Computed values

- CdCs2Se4Si (Fddd): r2SCAN+rVV10 formation enthalpy -1.04 eV per atom
- InGaS2 (Pnma): r2SCAN+rVV10 formation enthalpy -0.71 eV per atom
- MgSb2S4 (R-3m): r2SCAN+rVV10 formation enthalpy -0.64 eV per atom
- Ag2AuTaTe4 (P-42m): r2SCAN+rVV10 formation enthalpy -0.20 eV per atom
- NbScSn (I4/mmm): r2SCAN formation enthalpy -0.47 eV per atom
- Al8Na2Zn9 (R-3m): r2SCAN formation enthalpy -0.01 eV per atom
- CaGe3Se4 (P1): B3LYP formation enthalpy -0.74 eV per atom
- BaBi2O6 (P-31m): r2SCAN+rVV10 formation enthalpy -1.54 eV per atom
- Nb4O8Sr3Te (P2_1/m): PBEsol formation enthalpy -2.60 eV per atom
- As4HgZn (Pc): HSEsol formation enthalpy -0.10 eV per atom
- orthorhombic Sb2Se3 (Pnma): rev-vdW-DF2 formation enthalpy -0.25 eV per atom [experiment: formation enthalpy = -127.9 kJ/mol (powder, 298.15 K, direct-synthesis block calorimetry)]
- Pt2B (R-3m): rev-vdW-DF2 formation enthalpy -0.20 eV per atom
- O4SiW (I4_1/amd), spin-restricted: r2SCAN+U formation enthalpy -2.23 eV per atom
- FeMn4S5 (C2/m): r2SCAN formation enthalpy -0.89 eV per atom
- Tl3BiF6 (P21/c): r2SCAN formation enthalpy -2.15 eV per atom
- Ba2O6PbTl (Pmna): r2SCAN+rVV10 formation enthalpy -1.77 eV per atom